## Bi2SnCd (110) surface (space group I-42d, no. 122), thickness t = 9.5 Å
mBEEF results
remark: doubtful: the gap is so narrow that the bands may be crossed or inverted
calculated lowest direct bandgap: 0.290 eV

## ZnMg3O4 (space group P4/nmm, no. 129)
vdW-DF3-opt2 results
calculated lowest direct bandgap: 3.569 eV

## HfZrSe2Te2 (space group Pm), sheet, 1 layer
HSE06+D3(BJ) results
calculated lowest direct bandgap: 0.420 eV

## TlSbO4 (space group Cmmm), (010) surface, 10.8 Å film
GW (G0W0 from r2SCAN) results
calculated lowest direct bandgap: 1.972 eV

## Ga5P4As (space group I-4m2, no. 119)
DFT-HSE06 results
calculated lowest direct bandgap: 2.231 eV
measured: GaP0.8As0.2 (alloy, F-43m): smallest direct gap = 2.44 eV (polycrystal, 1e+17 carriers per cm³, 300 K, electroreflectance)

## Cu2HgSiS3Se (space group Cm), (010) surface, 15.5 Å film
r2SCAN+D3(BJ) results
calculated lowest direct bandgap: 0.952 eV

## InZnCsP2 (010) surface (space group C2/m, no. 12), thickness t = 8.3 Å
HISS+SOC results
calculated lowest direct bandgap: 1.516 eV

## RbBS3 (001) surface (space group P21/c, no. 14), thickness t = 5.6 Å
DFT-r2SCAN results
calculated lowest direct bandgap: 2.474 eV

## AlAgSe2 (101) surface (space group P42/m, no. 84), thickness t = 8.6 Å
DFT-HSE06 results
calculated lowest direct bandgap: 3.534 eV
measured: bulk AlAgSe2 (I-42d): band gap = 2.55 eV

## BeZn4Se3Te2 (space group Imm2), (100) surface, 4.0 Å film
DFT-HSE06 results
calculated lowest direct bandgap: 2.975 eV

## Ti2Bi2O7 (110) surface (space group C2/m, no. 12), thickness t = 5.6 Å
r2SCAN+D3(BJ) results
calculated lowest direct bandgap: 3.155 eV
measured: bulk Ti2Bi2O7 (pyrochlore, Fd-3m): band gap = 2.8 eV (approximate)

## Ba2CdSb2 (space group Cmc21)
HSEsol results
calculated lowest direct bandgap: 0.967 eV